{"compound": "GeBi2Se2Te2", "system": "two-dimensional crystal", "method": "r2SCAN+rVV10", "remark": "doubtful", "valence band maximum below the vacuum level [eV]": 6.06}
{"compound": "SnSi3O8", "space_group": "Pmm2, #25", "system": "+2% uniaxial strain along [001], other dimensions held", "method": "PBE", "avg. NN distance r_NN [angstrom]": 1.830, "d_min(Si–first shell) [angstrom]": 1.729, "first-shell Si bond distance (max.) [angstrom]": 1.945}
{"compound": "rutile-type ZrO2", "method": "PBE", "static dielectric constant": 41.1, "measured": "ZrO2 (phase not stated): static permittivity 25"}
{"compound": "ZrPdNi2Si4", "space_group": "Pm", "system": "+1.5% biaxial strain in the (001) plane", "method": "PBEsol", "density of states within about 0.4 eV of the Fermi energy [states/eV per atom]": 0.430, "elastic strain energy [meV per atom]": 2.335, "mean biaxial stress (tension positive) [GPa]": 1.651}
{"compound": "CoNiAl", "space_group": "F-43m, #216", "method": "LDA", "net magnetization [μB/atom]": 0.45}
{"compound": "NbMnCoAl", "space_group": "F-43m, #216", "method": "PBEsol0", "remark": "doubtful: the step to a band edge, which was taken from another method's bands, may not hold here", "theoretical lowest direct band-gap energy E_dir [eV]": 2.001}
{"compound": "Ga5As4Sb", "space_group": "R3m, #160", "system": "+2.4% uniaxial strain along [0001]", "method": "r2SCAN", "average volume per atom [Å^3/atom]": 24.3}
{"compound": "CoFe", "space_group": "Cm, #8", "system": "+2.4% uniaxial strain along [100]", "method": "LDA", "theoretical VBM–CBM gap [eV]": 0.00, "measured": "unstrained CoFe (phase not stated): band gap 0 eV (metallic, no gap)"}
{"compound": "rocksalt PbS", "method": "LDA", "polycrystalline P-wave velocity [km s⁻¹]": 3.742, "transverse wave speed c_T in a polycrystalline solid [km s⁻¹]": 2.094, "Θ_D (elastic) [K]": 237.8, "measured": "longitudinal speed of sound 3460 m/s (NaCl type), transverse speed of sound 1910 m/s (NaCl type), Debye temperature 229 K (rock salt, 300 K)"}
{"compound": "PdSe2", "space_group": "Pa-3, #205", "method": "MACE-MPA-0 (machine-learned potential)", "average volume per atom [Å^3/atom]": 20.4, "measured": "PdSe2 (Pbca): volume 21.20 Å³/atom (diffraction)"}
{"compound": "InGa2AlP4", "space_group": "Cm", "system": "+2% biaxial strain in the (010) plane, other dimensions held", "method": "PBE", "elastic strain energy [meV per atom]": 9.229, "mean biaxial stress (tension positive) [GPa]": 3.300}
{"compound": "RbLiTe2", "space_group": "P6_3/mmc, #194", "method": "r2SCAN", "theoretical VBM–CBM gap [eV]": 0.26}
{"compound": "ZrTiIr4", "space_group": "F-43m, #216", "system": "at 5 GPa", "method": "BLYP", "density of states within about 0.2 eV of the Fermi energy [states/eV per atom]": 1.085}
{"compound": "YVCoAu", "space_group": "Amm2, #38", "system": "at 2.5 GPa", "method": "PBE", "average volume per atom [Å^3/atom]": 18.7}
{"compound": "Mo3S4Se2", "system": "two-dimensional crystal, +1% biaxial strain in its plane", "method": "HSE06@PBE", "remark": "doubtful", "electron affinity χ [eV]": 3.91}
{"compound": "In5P4As", "space_group": "R3m", "system": "+3% biaxial strain in the (0001) plane", "method": "PBE", "elastic strain energy [meV per atom]": 17.37, "mean biaxial stress (tension positive) [GPa]": 3.277}
{"compound": "SnGe3Te4", "space_group": "Cm, #8", "system": "-1.5% biaxial strain in the (001) plane", "method": "MS2", "remark": "doubtful: the gap is so narrow that the bands may be inverted", "orientationally averaged effective hole mass (harmonic average) [m₀]": 0.185}
{"compound": "CsCdF2I", "space_group": "Pmmm, #47", "system": "-0.5% biaxial strain in the (001) plane", "method": "PBEsol", "orientationally averaged effective hole mass (harmonic average) [m₀]": 0.690}
{"compound": "SnZrS2Se2", "space_group": "P2/m, #10", "method": "rev-vdW-DF2", "remark": "without LO-TO splitting", "highest phonon wavenumber at q = 0 (without LO–TO splitting) [cm-1]": 297}
{"compound": "CoZnO2", "space_group": "P1, #1", "method": "PBE", "average volume per atom [Å^3/atom]": 12.1}
{"compound": "Co2NiSi6", "space_group": "P-3m1, #164", "system": "-0.5% biaxial strain in the (0001) plane", "method": "PBE", "density of states within about 0.2 eV of the Fermi energy [states/eV per atom]": 0.217}
{"compound": "W3Mo3PtAg", "space_group": "Pmmm, #47", "method": "r2SCAN", "density of states within about 0.2 eV of the Fermi energy [states/eV per atom]": 0.622, "Voigt–Reuss–Hill shear modulus [GPa]": 111.9, "Hill-averaged Young's modulus [GPa]": 295.5, "Hill-averaged Poisson ratio": 0.321, "polycrystalline P-wave velocity [km s⁻¹]": 5.286, "transverse wave speed c_T in a polycrystalline solid [km s⁻¹]": 2.715}
{"compound": "cubic BaTiO3", "method": "PET-OMat-S (machine-learned potential)", "wavenumber of the lowest-lying optical phonon at the Brillouin zone centre (negative if imaginary) [cm-1]": -253.8}
{"compound": "Er2NiGa12", "space_group": "P4/nbm, #125", "method": "PBE", "lattice parameter a [angstrom]": 5.994, "unit-cell parameter c [angstrom]": 15.36}
{"compound": "AgCu3O2", "space_group": "R-3m, #166", "system": "at 4 GPa", "method": "PBEsol", "remark": "without LO-TO splitting", "highest phonon wavenumber at q = 0 (without LO–TO splitting) [cm-1]": 640}
{"compound": "VS2", "system": "two-dimensional crystal, -2.4% biaxial strain in its plane", "method": "r2SCAN", "remark": "doubtful", "density of states within about 0.2 eV of the Fermi energy [states/eV per atom]": 0.351, "maximum local spin moment [μB]": 0.672}
{"compound": "YLuSi2O7", "space_group": "C2/m, #12", "system": "-1.5% biaxial strain in the (100) plane, other dimensions held", "method": "PET-OMat-S (machine-learned potential)", "elastic strain energy [meV per atom]": 6.188, "mean biaxial stress (tension positive) [GPa]": -5.249}
{"compound": "GaAl2PAs2", "space_group": "P3m1, #156", "system": "at 2 GPa", "method": "HSE06@PBE", "theoretical VBM–CBM gap [eV]": 1.88}
{"compound": "CdZnTe2", "space_group": "P-4m2, #115", "system": "-1.6% uniaxial strain along [001]", "method": "PBE", "theoretical VBM–CBM gap [eV]": 0.76}
{"compound": "BaSrZr2O6", "space_group": "Amm2, #38", "method": "PBEsol", "remark": "without LO-TO splitting", "highest phonon wavenumber at q = 0 (without LO–TO splitting) [cm-1]": 753}
{"compound": "RuIrCo", "space_group": "P3m1, #156", "system": "-1% uniaxial strain along [11-20]", "method": "PBEsol", "density of states within about 0.4 eV of the Fermi energy [states/eV per atom]": 1.196, "maximum local spin moment [μB]": 1.324, "elastic strain energy [meV per atom]": 2.154, "axial stress under uniaxial loading (tensile positive) [GPa]": -5.486}
{"compound": "PtRu5", "space_group": "Pmmm, #47", "method": "PBE", "average volume per atom [Å^3/atom]": 14.1}